DFT results

RbOs₂O₆ β-pyrochlore, -1.5% biaxial strain in the (001) plane
functional: PBEsol
cell volume per atom: 14.2 Å³ per atom
experiment: unstrained RbOs2O6 (Fd-3m): volume 14.34 Å³/atom (2 K, diffraction)

HfTiCN [R3m]
functional: PBE
cell volume per atom: 11.1 Å³ per atom

L11 PtPd, -2% biaxial strain in the (0001) plane
functional: PBE
cell volume per atom: 15.2 Å³ per atom

Ti₂CN [Pmm2]
functional: PET-OMat-S (machine-learned potential)
cell volume per atom: 10.3 Å³ per atom

sodium metagermanate (Na₂GeO₃) [Cmc2₁]
functional: SevenNet-l3i5 (machine-learned potential)
cell volume per atom: 14.4 Å³ per atom
experiment: volume 13.83 Å³/atom (diffraction)

WMoSSe₃ [P3m1], +1% biaxial strain in the (0001) plane
functional: CHGNet 0.3.0+D3(BJ) (machine-learned potential)
cell volume per atom: 19.4 Å³ per atom

Sn3GeO8 [I-42m]
functional: MACE-MPA-0 (machine-learned potential)
cell volume per atom: 11.2 Å³ per atom

B4C2Ge [R3m], at 3 GPa
functional: PBE
cell volume per atom: 8.4 Å³ per atom

carbon (C) [Fd3̄m], at 6 GPa
functional: SCC-DFTB (tight binding)
cell volume per atom: 5.6 Å³ per atom
experiment: C (Fd-3m) at ambient pressure: volume 5.67 Å³/atom (293 K, diffraction)

RuCoNi₃Al₅ [Amm2], -1.5% uniaxial strain along [010]
functional: PBE
cell volume per atom: 12.3 Å³ per atom

scandium orthoaluminate (ScAlO₃) [R3̄c]
functional: PW91
cell volume per atom: 9.7 Å³ per atom
experiment: ScAlO3 (Pnma): volume 9.30 Å³/atom (293 K, diffraction)

Sr₃ReH₇ [P6₃/mmc]
functional: PBE
cell volume per atom: 15.7 Å³ per atom